Computed values

| Formula | Symmetry | Case | Functional | Remark | Result | observed |
|---|---|---|---|---|---|---|
| Mo₃SSe₃Te₂ | P3m1, #156 | - | rVV10 | - | density of states within about 0.2 eV of the Fermi level 0.398 states/eV per atom; shear modulus (Hill average) 17.14 GPa; Young's modulus (Hill average) 45.55 GPa; elastic constant C11 134.8 GPa; elastic constant C12 9.42 GPa; elastic constant C13 25.27 GPa | - |
| 1T-TaS₂ | - | biaxial ε_∥ = +2.4%, (0001) plane | GW (G0W0 from PBEsol) | - | density of states within about 0.2 eV of the Fermi level 0.567 states/eV per atom; mean Fermi velocity 4.945 10⁵ m/s | - |
| SrCaPt₃Zn | R3m, #160 | under an applied pressure of 10 GPa | HSE06 | - | density of states within about 0.2 eV of the Fermi level 0.210 states/eV per atom | - |
| MoB | I41/amd | +1.6% biaxial strain in the (100) plane | r2SCAN+rVV10+SOC | - | density of states within about 0.2 eV of the Fermi level 0.329 states/eV per atom; energy relative to the unstrained cell 10.37 meV/atom; mean in-plane stress, positive in tension 9.864 GPa | - |
| LiBa₂TiO₆ | Fm3̄m, #225 | - | r2SCAN+rVV10 | doubtful: a missing or small moment may come from starting with too little spin, or none | density of states within about 0.2 eV of the Fermi level 1.321 states/eV per atom; largest spin moment on one atom 0.000 μB | - |
| SrCa | R3̄m, #166 | - | HSE06 | - | density of states within about 0.2 eV of the Fermi level 1.175 states/eV per atom; mean Fermi velocity 4.153 10⁵ m/s | - |
| Mo₂NbSb | P4₂/mmc, #131 | - | SOGGA11 | - | density of states within about 0.2 eV of the Fermi level 0.544 states/eV per atom | - |
| SrMgZn₂ | R3m, #160 | - | optB86b-vdW | - | density of states within about 0.2 eV of the Fermi level 0.561 states/eV per atom; mean Fermi velocity 5.897 10⁵ m/s | - |
| ZrRuIrSi₂ | I4̄m2, #119 | - | r2SCAN-L | - | density of states within about 0.2 eV of the Fermi level 0.424 states/eV per atom | - |
| RuAuZnSn | F4̄3m, #216 | - | HSEsol | - | density of states within about 0.2 eV of the Fermi level 0.599 states/eV per atom; mean Fermi velocity 5.628 10⁵ m/s | - |
| CuSnSb₂ | Cmmm, #65 | - | mBEEF | - | density of states within about 0.2 eV of the Fermi level 0.474 states/eV per atom | - |
| Ti₃Cu₄Ge₂ | P6̄2m, #189 | - | PBEsol | - | density of states within about 0.2 eV of the Fermi level 0.480 states/eV per atom; shear modulus (Hill average) 79.62 GPa; Young's modulus (Hill average) 204.1 GPa; elastic constant C11 251.8 GPa; elastic constant C12 95.01 GPa; elastic constant C13 121.5 GPa | - |
| Au3Sb | I4/mmm | - | r²SCAN | - | density of states within about 0.2 eV of the Fermi level 0.363 states/eV per atom; mean Fermi velocity 8.417 10⁵ m/s; Drude plasma energy (mean over directions) 6.298 eV; Drude plasma energy (in the basal plane) 6.306 eV; Drude plasma energy (along c) 6.281 eV; resistivity times mean free path, ρλ (mean over directions) 11.68 10⁻¹⁶ Ω m² | - |
| HfCuGa | Immm, #71 | - | EV93 | - | density of states within about 0.2 eV of the Fermi level 0.619 states/eV per atom | - |
| TaNbWMo₃ | Pm, #6 | lattice fixed to that of TaNbWRu₃ | LAK | - | density of states within about 0.2 eV of the Fermi level 0.444 states/eV per atom | - |
| Mg3TiRh4 | R-3m | - | r²SCAN | - | density of states within about 0.2 eV of the Fermi level 0.392 states/eV per atom | - |
| Sn3Si2 | I41/amd | - | r²SCAN | - | density of states within about 0.2 eV of the Fermi level 0.050 states/eV per atom | - |
| CaAu₂AgZn₂ | P3̄m1, #164 | - | r²SCAN | - | density of states within about 0.2 eV of the Fermi level 0.345 states/eV per atom | - |
| Cr₂InB | P6₃/mmc, #194 | lattice fixed to that of Cr₂AlB | HSE06 | - | density of states within about 0.2 eV of the Fermi level 0.310 states/eV per atom; spin polarisation near the Fermi level -14.73 %; largest spin moment on one atom 0.646 μB | - |
| TiMoS₃Se | Cm, #8 | lattice fixed to that of TiZrS₃Se | HSE06 | - | density of states within about 0.2 eV of the Fermi level 0.135 states/eV per atom; spin polarisation near the Fermi level 99.24 %; largest spin moment on one atom 1.666 μB | - |
| Ti₂ZrS₃Se₃ | P3m1, #156 | under an applied pressure of 2 GPa | r2SCAN+D3(BJ) | - | density of states within about 0.2 eV of the Fermi level 0.173 states/eV per atom | - |
| V | Fd3̄m, #227 | - | PBEsol | - | density of states within about 0.2 eV of the Fermi level 1.418 states/eV per atom; Drude plasma energy (mean over directions) 3.793 eV; resistivity times mean free path, ρλ (mean over directions) 9.129 10⁻¹⁶ Ω m² | V (Im-3m): plasma energy = 5.16 eV (Drude fit by eye to infrared optical constants) |
| Cr4C5 | I4/m | - | r²SCAN | - | density of states within about 0.2 eV of the Fermi level 0.797 states/eV per atom | - |
| HfTaRh₆ | P4/mmm, #123 | - | HISS+SOC | - | density of states within about 0.2 eV of the Fermi level 0.357 states/eV per atom | - |
| MnSnAl | P4₂/mmc, #131 | lattice fixed to that of MnGaAl | HSE12s | - | density of states within about 0.2 eV of the Fermi level 0.315 states/eV per atom; spin polarisation near the Fermi level 6.17 %; largest spin moment on one atom 3.954 μB | - |
| CoPtAl₂ | Pmc2₁, #26 | lattice fixed to that of CoCuAl₂ | HISS | - | density of states within about 0.2 eV of the Fermi level 0.191 states/eV per atom; spin polarisation near the Fermi level 21.58 %; largest spin moment on one atom 1.570 μB | - |
| MoPAs | Cmc2₁, #36 | - | PBEsol | - | density of states within about 0.2 eV of the Fermi level 0.173 states/eV per atom; shear modulus (Hill average) 121.5 GPa; Young's modulus (Hill average) 296.1 GPa; Poisson's ratio (Hill average) 0.219; longitudinal speed of sound in a polycrystal 6.830 km/s; transverse speed of sound in a polycrystal 4.097 km/s | - |
| HfZr₂NbN₄ | Pmm2, #25 | - | PBEsol | - | density of states within about 0.2 eV of the Fermi level 0.354 states/eV per atom; shear modulus (Hill average) 162.4 GPa; Young's modulus (Hill average) 409.3 GPa; Poisson's ratio (Hill average) 0.260; longitudinal speed of sound in a polycrystal 7.323 km/s; transverse speed of sound in a polycrystal 4.170 km/s | - |
| Au₃Ag | I4/mmm, #139 | - | HSE06 | - | density of states within about 0.2 eV of the Fermi level 0.227 states/eV per atom; mean Fermi velocity 14.79 10⁵ m/s | - |
| CoCuAl | I4mm, #107 | -1.2% uniaxial deformation along [110] | LDA | - | density of states within about 0.2 eV of the Fermi level 0.516 states/eV per atom; mean Fermi velocity 3.703 10⁵ m/s | - |
| TaRhPdAg | Pmmm | - | r²SCAN | - | density of states within about 0.2 eV of the Fermi level 1.000 states/eV per atom; mean Fermi velocity 2.945 10⁵ m/s | - |
| Ag2Al | Fm-3m | - | HSE06 | - | density of states within about 0.2 eV of the Fermi level 0.345 states/eV per atom; mean Fermi velocity 13.33 10⁵ m/s | - |